When ZnGe2Se [Pmn21] is calculated with G0W0@r²SCAN (with r²SCAN's spin-orbit coupling added), the calculated G0W0+SOC direct band gap is 1.21 eV and the calculated energy of the minimum direct gap above E<sub>g</sub> in G₀W₀ with SO coupling is 0.00 eV. In the lab, LiAsSe2 (Cc) shows a band gap of 1.11 eV (powder). We ran HSE06 with spin-orbit coupling on LiAsSe2 [Cc] and found that its calculated bandgap is 1.08 eV. When Ba2PtTe [Fm-3m] is calculated with hybrid DFT (HSE06), the calculated bandgap is 1.49 eV. We ran DFT (r2SCAN) on La3Cu9Zn2 [Immm] and found that its cell volume per atom is 17.2 Å³ per atom. When W5NiIr4 [Pmma] is calculated with DFT (r2SCAN), the cell volume per atom is 14.5 Å³ per atom. We ran DFT (r2SCAN) on Y5N3S2 [R-3m] and found that its minimum plasma frequency over polarization directions is 2.47 eV, its ratio of the second-largest to the largest principal plasma energy is 1, its solar absorptivity of a planar surface is 54 %, its daylight transmittance at a film thickness of 200 nm is 13 %, its plasmonic quality factor −ε<sub>1</sub>/ε<sub>2</sub> at 555 nm is 0.00 and its reflectance R at λ = 555 nm is 4 %. We ran DFT (r2SCAN) on Os<sub>4</sub>ReZr<sub>5</sub> [#12] and found that its ρ is 13.26 g/cm³, its E<sub>compound</sub> − E<sub>competing</sub> phases is 1 meV atom⁻¹, its crystal binding energy relative to isolated atoms is 7.37 eV atom⁻¹ and its electronic density of states at the Fermi level N(E<sub>F</sub>) is 0.24 per eV per atom. We ran DFT-PBEsol on PbPt<sub>4</sub>Ge<sub>6</sub>P<sub>6</sub> [#148] and found that its calculated bandgap is 0.00 eV.